Simulation summary

When Sb substituting for Si in α-quartz SiO2 in P3221 (16.7% Sb) is calculated with HSE06@PBE, the calculated largest energy gap near the Fermi level is 2.748 eV, the calculated energy gap between occupied and unoccupied states is 1.460 eV, the M_tot per cell is 1 Bohr magnetons and the largest single-site spin moment (m_max) is 0.203 Bohr magnetons. Measurements on undoped SiO2 (quartz, P3121) find a band gap of 9.0 eV (approximate).
When Te_S (q = 0) (site 1 of 3) in rhombohedral Cd6MgS3Te4 in R3m, No. 160 (42-atom cell) is calculated with HSE06, the calculated largest energy gap near the Fermi level is 1.023 eV and the calculated energy gap between occupied and unoccupied states is 1.023 eV.
When O substituting for S in MgCdZn2S4 in I-42m (1 in 20) is calculated with HSE06, the calculated largest energy gap near the Fermi level is 2.923 eV and the calculated energy gap between occupied and unoccupied states is 2.923 eV.
When GaAl5P4As2 in P3m1 is calculated with TASK, the calculated largest energy gap near the Fermi level is 2.017 eV and the calculated energy gap between occupied and unoccupied states is 2.017 eV.
We ran TM on monoclinic Br4K2Zn in P21/m, No. 11 and found that its calculated largest energy gap near the Fermi level is 3.890 eV and its calculated energy gap between occupied and unoccupied states is 3.890 eV.
We ran PBEsol on rhombohedral Cd3S4Zn in R3m, No. 160 and found that its calculated largest energy gap near the Fermi level is 1.104 eV and its calculated energy gap between occupied and unoccupied states is 1.104 eV.
When Fe substituting for In (site 3 of 6) in In3PAs2 in Pm (4.17% Fe) is calculated with r²SCAN+rVV10, the calculated largest energy gap near the Fermi level is 0.341 eV and the calculated energy gap between occupied and unoccupied states is 0.341 eV. In the lab, undoped In3PAs2 (alloy, F-43m) shows a band gap of 0.7 eV (0 K, transmission edge and photoluminescence).
We ran HSE06 on v_Hf (q = 0) (site 3 of 5) in monoclinic Hf5N4O6Zr in Cm, No. 8 (32-atom cell) and found that its calculated largest energy gap near the Fermi level is 2.660 eV, its calculated energy gap between occupied and unoccupied states is 0.870 eV, its M_tot per cell is 4 Bohr magnetons and its largest single-site spin moment (m_max) is 1.164 Bohr magnetons.
When trigonal Ag3RbSe2 in P-3m1, No. 164 is calculated with DD-r²SCANH, the calculated largest energy gap near the Fermi level is 3.421 eV and the calculated energy gap between occupied and unoccupied states is 3.421 eV.
When As substituting for Se (next to 4 La and 1 Se) in LaSe2 in C2/m (1 in 16) is calculated with HSE06, the calculated largest energy gap near the Fermi level is 0.959 eV, the calculated energy gap between occupied and unoccupied states is 0.482 eV, the M_tot per cell is 0.999 Bohr magnetons and the largest single-site spin moment (m_max) is 0.294 Bohr magnetons. Experimentally, LaSe2 (P21/c) has a band gap of 1.06 eV (film, optical transmission).
We ran HSE06 on Cd_Hg in tetragonal Ag2HgI4 in P-42m, No. 111 (25% Cd) and found that its calculated largest energy gap near the Fermi level is 2.291 eV and its calculated energy gap between occupied and unoccupied states is 2.291 eV. Measurements on Ag2HgI4 (I-4) find a band gap of 2.45 eV (nanostructure, diffuse reflectance).
When orthorhombic I4LiNa3 in Cmmm, No. 65 is calculated with r²SCAN+rVV10, the calculated largest energy gap near the Fermi level is 4.442 eV and the calculated energy gap between occupied and unoccupied states is 4.442 eV.
When orthorhombic BiGaHf2Ni2 in Fdd2, No. 43 is calculated with HISS+SOC, the calculated largest energy gap near the Fermi level is 0.385 eV and the calculated energy gap between occupied and unoccupied states is 0.385 eV.
When Br_Cl in rhombohedral Cl3RhTe6 in R-3c, No. 167 (1 in 12) is calculated with HSE06+D3(BJ), the calculated largest energy gap near the Fermi level is 1.651 eV and the calculated energy gap between occupied and unoccupied states is 1.651 eV.
When Re_Nb in monoclinic wolframite NbO4Sc (1 in 4) is calculated with HISS (remark: doubtful), the calculated largest energy gap near the Fermi level is 2.629 eV. Measurements on undoped NbO4Sc (monoclinic wolframite-type, P2/c) find a band gap of 4.8 eV (powder, UV-vis diffuse reflectance).
We ran CAM-B3LYP on N_O in monoclinic BiIO2Ra in C2/c, No. 15 (1 in 12) (remark: doubtful: the cell isn't fully relaxed) and found that its calculated largest energy gap near the Fermi level is 4.974 eV, its calculated energy gap between occupied and unoccupied states is 4.974 eV, its M_tot per cell is 1 Bohr magnetons and its largest single-site spin moment (m_max) is 0.787 Bohr magnetons.
When Ge_Ga in monoclinic AlGaIn2S6 in C2/c, No. 15 (1 in 4) is calculated with r²SCAN+SOC, the calculated largest energy gap near the Fermi level is 1.594 eV and the calculated energy gap between occupied and unoccupied states is 0.000 eV.
When NaGaGeO4 in I-4 is calculated with PBEsol, the calculated largest energy gap near the Fermi level is 3.324 eV and the calculated energy gap between occupied and unoccupied states is 3.324 eV.
We ran HSE06 on Sb_Si in titanite-type AlCaFO4Si (1 in 4) and found that its calculated largest energy gap near the Fermi level is 2.976 eV, its calculated energy gap between occupied and unoccupied states is 1.699 eV, its M_tot per cell is 1 Bohr magnetons and its largest single-site spin moment (m_max) is 0.216 Bohr magnetons.
We ran MGGAC on Cd_Y in gamma-O7Si2Y2 (1 in 8) and found that its calculated largest energy gap near the Fermi level is 5.369 eV and its calculated energy gap between occupied and unoccupied states is 0.000 eV.
When SnGeSSe in Pm is calculated with SCAN0, the calculated largest energy gap near the Fermi level is 1.402 eV and the calculated energy gap between occupied and unoccupied states is 1.402 eV.
When cristobalite-like GeSe2 in I-42d, No. 122 is calculated with EV93, the calculated largest energy gap near the Fermi level is 1.740 eV and the calculated energy gap between occupied and unoccupied states is 1.740 eV. Experiment gives GeSe2 (amorphous) an optical gap of 2.2 eV (optical absorption).
We ran HISS on Ti_V in orthorhombic LuO4V in Cmcm, No. 63 (1 in 6) and found that its calculated largest energy gap near the Fermi level is 4.006 eV, its calculated energy gap between occupied and unoccupied states is 1.487 eV, its M_tot per cell is 1 Bohr magnetons and its largest single-site spin moment (m_max) is 0.474 Bohr magnetons. As measured, undoped LuO4V (I41/amd) has a band gap of 3.8 eV (single crystal).
We ran r²SCAN+D3(BJ)-ATM on Bi substituting for Te (site 1 of 2) in Li2In2STe3 in C2 (1 in 12) and found that its calculated largest energy gap near the Fermi level is 0.806 eV and its calculated energy gap between occupied and unoccupied states is 0.806 eV.
We ran HISS on SrNi2V2O8 in R-3 and found that its calculated largest energy gap near the Fermi level is 4.839 eV, its calculated energy gap between occupied and unoccupied states is 4.839 eV and its largest single-site spin moment (m_max) is 1.749 Bohr magnetons.
We ran TASK on Mg_Al (site 4 of 4) in trigonal Al4As3Ga2P3 in P3m1, No. 156 (1 in 16) and found that its calculated largest energy gap near the Fermi level is 2.081 eV and its calculated energy gap between occupied and unoccupied states is 0.000 eV.
We ran BLYP+D3(BJ) on a neutral Cd vacancy (next to 2 Se and 2 Te) in Mg2Cd2SeTe3 in Pmm2 (32-atom cell) and found that its calculated largest energy gap near the Fermi level is 1.390 eV and its calculated energy gap between occupied and unoccupied states is 1.390 eV.
When a neutral Sr-on-Ru antisite in Sr2GdRuO6 in P21/c (40-atom cell) is calculated with HSE06 (remark: not the ground state), the calculated largest energy gap near the Fermi level is 0.483 eV, the calculated energy gap between occupied and unoccupied states is 0.483 eV, the M_tot per cell is 34 Bohr magnetons and the largest single-site spin moment (m_max) is 6.874 Bohr magnetons.
We ran HSE06 on orthorhombic InS in Pnnm (remark: doubtful: it relaxed to a cell whose proportions differ from the given one's by over 8%) and found that its calculated largest energy gap near the Fermi level is 2.666 eV and its calculated energy gap between occupied and unoccupied states is 2.666 eV. When it is measured, the band gap is 1.9 eV (single crystal, 300 K, optical measurements).
We ran HSE06 on trigonal HgSSe2Zn2 in P3m1, No. 156 and found that its calculated largest energy gap near the Fermi level is 0.995 eV and its calculated energy gap between occupied and unoccupied states is 0.995 eV.
We ran MN15 on In_Hg in triclinic CuF5Hg in P-1, No. 2 (1 in 4) (remark: doubtful) and found that its calculated largest energy gap near the Fermi level is 2.461 eV and its calculated energy gap between occupied and unoccupied states is 2.461 eV.
When cubic Ba2MgO6Te in Fm-3m, No. 225 is calculated with r²SCAN+D3(BJ)-ATM, the calculated largest energy gap near the Fermi level is 2.972 eV and the calculated energy gap between occupied and unoccupied states is 2.972 eV.